DFT results

Within PBEsol, zinc hafnium nitride (ZnHfN2) (space group No. 122) is found to have a G_VRH of 48.63 GPa, a VRH Young's modulus of 132.0 GPa, an elastic tensor component C11 of 183.0 GPa, an elastic tensor component C12 of 131.1 GPa and an elastic tensor component C13 of 136.5 GPa.
Within SevenNet-0 (machine-learned potential), ordered Al1.5Ga0.5Te3 (space group No. 1) is found to have an enthalpy of formation of -0.44 eV atom⁻¹.
Within MN12-SX, ordered Ge0.25Si0.75 (space group No. 59) ((001) plane strained biaxially by +3%, remaining dimensions unchanged) is found to have a calculated minimum direct energy gap of 1.029 eV.
LuSF (space group P4/nmm) was studied in rev-vdW-DF2 (remark: doubtful: the cell isn't fully relaxed), where its atomic volume equals 15.2 Å³/atom. Experimentally, LuSF (R-3m) has a volume of 18.72 Å³/atom (diffraction).
Within rev-vdW-DF2, YTiInGa intermetallic (space group No. 216) (constrained to the YScInGa lattice) is found to have an electronic DOS in a window of about ±0.2 eV centered on the Fermi energy of 1.182 states/eV per atom, an average vF of 2.533 10⁵ m/s, a DOS spin polarization near EF of 47.66 % and a largest local spin magnetic moment μ_spin of 0.892 Bohr magnetons.
Within SOGGA, MgScTiCSn (space group No. 47) (under uniaxial strain of +2.25% in the [010] direction) is found to have an electronic DOS in a window of about ±0.2 eV centered on the Fermi energy of 0.590 states/eV per atom, a strain-induced change in total energy of 4.582 meV/atom and a longitudinal stress in uniaxial tension (+) or compression (−) of 3.928 GPa.
Within r²SCAN, indium gallium arsenide (In2GaAs3) (space group No. 119) is found to have a mass density of 5.472 g/cm^3, an average nearest-neighbor distance of 2.561 angstrom, a lattice parameter along the a axis of 4.207 angstrom, a unit-cell parameter c of 17.97 angstrom and an As-site bond length averaged over the 4 nearest neighbours of 2.584 angstrom.
Within PBEsol, Ga4B2As3Sb3 (space group No. 156) is found to have an enthalpy of formation of 0.19 eV atom⁻¹.
Pt2CdGa2 (space group P-3m1) was studied in HISS (remark: without LO-TO splitting), where its top zone-centre optical mode equals 226 cm^-1.
Sb2N2TeSe (space group No. 2) was studied in rVV10, where its mass density equals 4.004 g/cm^3, its average nearest-neighbor distance equals 2.161 angstrom, its lattice parameter along the a axis equals 4.832 angstrom, its unit-cell edge length b equals 8.675 angstrom, its unit-cell parameter c equals 9.624 angstrom and its mean bond length at the Te site for 2-fold coordination equals 2.865 angstrom.
LaGa3 intermetallic (space group No. 59) was studied in r²SCAN, where its calculated band gap equals 0.00 eV.
Within PBEsol, AgAlGeSe3S (space group No. 1) is found to have an electron effective mass of 0.19 m_0.
Within PET-MAD-S 1.6 (machine-learned potential), Ca2Sn2SbP (space group No. 99) is found to have a G_VRH of 22.93 GPa, a VRH Young's modulus of 58.08 GPa, an elastic tensor component C11 of 72.97 GPa, an elastic tensor component C12 of 47.10 GPa, an elastic tensor component C13 of 14.02 GPa and an elastic tensor component C33 of 80.11 GPa.
Pd2PtSn (space group P4/mmm) was studied in PBEsol+DMFT, where its largest paramagnetic-state d-shell local moment at long times equals 0.018 Bohr magnetons, its maximum equal-time d-shell moment equals 0.705 Bohr magnetons and its quasi-particle mass in units of the bare band mass equals 1.036.
SrCu intermetallic (space group No. 166) (under uniaxial strain of -1% in the [0001] direction) was studied in PBEsol+D3(BJ), where its electronic DOS in a window of about ±0.2 eV centered on the Fermi energy equals 0.564 states/eV per atom and its average vF equals 4.869 10⁵ m/s.
Within PBEsol, lanthanum scandium indium nitride (La5ScIn2N2) (space group No. 139) is found to have an electronic DOS in a window of about ±0.2 eV centered on the Fermi energy of 0.577 states/eV per atom.
sodium lithium gold fluoride (NaLiAu2F8) (space group No. 12) (+3.6% equibiaxial strain in (001)) was studied in HSE06, where its calculated minimum direct energy gap equals 4.598 eV, its strain-induced change in total energy equals 6.707 meV/atom and its ⟨σ∥⟩ (tension positive) equals 1.860 GPa.
Within PBEsol, MgZnGeSiP4 (space group No. 82) is found to have a static dielectric constant ε0 of 12.5.
Within LDA, potassium tin phosphide (KSnP) (space group No. 160) is found to have a hole conductivity effective mass (directional harmonic mean) of 0.337 m_0.
Mg2PN3 (space group Cmc21) was studied in r²SCAN (remark: without LO-TO splitting), where its top zone-centre optical mode equals 1007 cm^-1.
cesium gold iodide (Cs2AuI) (space group No. 166) was studied in SevenNet-0 (machine-learned potential), where its lowest zone-centre optic mode frequency (negative when imaginary) equals 31.07 cm^-1.
Au8OF6 (space group R-3) was studied in PBEsol, where its bulk elastic modulus equals 99 GPa.
Within HISS, InAgSn8 intermetallic (space group No. 21) (constrained to the AgAuSn8 lattice) is found to have a calculated band gap of 0.00 eV.
Nb4CuIn (space group I422) was studied in r²SCAN, where its electronic DOS in a window of about ±0.4 eV centered on the Fermi energy equals 0.862 states/eV per atom.
In4GaBSb6 (space group No. 21) was studied in SOGGA11 (remark: doubtful: it includes the strain energy of another functional's geometry), where its enthalpy of formation equals 0.19 eV atom⁻¹.
Within HSE06, LuSeF (space group No. 187) (remark: doubtful: it includes the strain energy of another functional's geometry) is found to have an enthalpy of formation of -2.95 eV atom⁻¹.
Mo2InSn3 intermetallic (space group No. 42) was studied in r²SCAN, where its electronic DOS in a window of about ±0.2 eV centered on the Fermi energy equals 0.580 states/eV per atom.
barium aluminum molybdenum oxide (Ba3Al2MoO9) (space group No. 164) was studied in PET-MAD-S 1.6+D3(BJ) (machine-learned potential), where its atomic volume equals 12.2 Å³/atom.
β-W-type Nb3In (6 GPa) was studied in SG4, where its atomic volume equals 17.6 Å³/atom. Experiment gives Nb3In (Pm-3n) at ambient pressure a volume of 18.64 Å³/atom (diffraction).
Ti3NbC2N2 (space group Cmmm) was studied in HSE06 (remark: doubtful: it includes the strain energy of another functional's geometry), where its enthalpy of formation equals -1.34 eV atom⁻¹.
rubidium potassium niobium oxide (RbK2Nb3O9) (space group No. 156) was studied in vdW-DF2, where its enthalpy of formation equals -2.87 eV atom⁻¹.
Within HSEsol, SrCaCdGa intermetallic (space group No. 216) is found to have a bulk elastic modulus of 35 GPa.